First-principles data

PBE run on MgZnO2 (space group P3m1), -2.4% uniaxial strain along [11-20], other dimensions held finished: lowest optical phonon frequency at Γ (imaginary shown as negative) = 125.6 cm^-1, ε_∞ (isotropic average) = 3.727
MACE-MPA-0 (machine-learned potential) run on orthorhombic TaSiCSn (space group Pmn2_1) (remark: doubtful: it relaxed to a cell whose proportions differ from the given one's by over 8%) finished: lowest optical phonon frequency at Γ (imaginary shown as negative) = 47.10 cm^-1
vdW-DF-cx run on rhombohedral CdZnSe2 (cadmium zinc selenide) (space group R3m), +2% biaxial strain in the (0001) plane finished: lowest optical phonon frequency at Γ (imaginary shown as negative) = 42.61 cm^-1
MACE-MPA-0 (machine-learned potential) run on tetragonal RbLaRu2O6 (rubidium lanthanum ruthenium oxide) (space group P4/mmm) finished: lowest optical phonon frequency at Γ (imaginary shown as negative) = 38.85 cm^-1
PBE run on hcp tin, at 3 GPa finished: lowest optical phonon frequency at Γ (imaginary shown as negative) = 34.04 cm^-1
PBE run on GeSb2Te4, sheet finished: lowest optical phonon frequency at Γ (imaginary shown as negative) = 27.56 cm^-1
PBEsol run on zinc-blende HfC (space group F-43m), +2.4% uniaxial strain along [111] finished: lowest optical phonon frequency at Γ (imaginary shown as negative) = 552.5 cm^-1
PBE run on rhombohedral GeSi3 (space group R3m) finished: lowest optical phonon frequency at Γ (imaginary shown as negative) = 94.39 cm^-1
PBE run on PdNiSi4 (space group R-3m) finished: lowest optical phonon frequency at Γ (imaginary shown as negative) = 72.36 cm^-1
PBEsol run on rhombohedral GaAlN2 (gallium aluminum nitride) (space group R3m), +1.5% uniaxial strain along [11-20], other dimensions held finished: lowest optical phonon frequency at Γ (imaginary shown as negative) = 176.8 cm^-1, ε_∞ (isotropic average) = 5.240; vs experimental value: Al0.5Ga0.5N (alloy, P63mc): electronic permittivity = 4.4 (film, in the basal plane, infrared ellipsometry)
MACE-MPA-0 (machine-learned potential) run on trigonal intermetallic MnFePtCo9 (space group P3m1) finished: lowest optical phonon frequency at Γ (imaginary shown as negative) = 80.81 cm^-1
PET-MAD-S 1.6 (machine-learned potential) run on trigonal SnSi3 (tin silicide) (space group P3m1), +3.6% uniaxial strain along [1-100] finished: lowest optical phonon frequency at Γ (imaginary shown as negative) = 82.52 cm^-1
MACE-MPA-0 (machine-learned potential) run on Ca4PBiO (space group I4mm), on the lattice of Ca4AsBiO finished: lowest optical phonon frequency at Γ (imaginary shown as negative) = 67.08 cm^-1
PBE run on delafossite YCuO2 (space group R-3m), +0.5% uniaxial strain along [0001] finished: lowest optical phonon frequency at Γ (imaginary shown as negative) = 121.1 cm^-1
PBE run on orthorhombic hafnium silicate (HfSiO4) (space group Cmmm), +2.4% biaxial strain in the (001) plane, other dimensions held finished: lowest optical phonon frequency at Γ (imaginary shown as negative) = 163.5 cm^-1
PBE+D3(BJ) run on trigonal Te (space group P3121) finished: lowest optical phonon frequency at Γ (imaginary shown as negative) = 78.91 cm^-1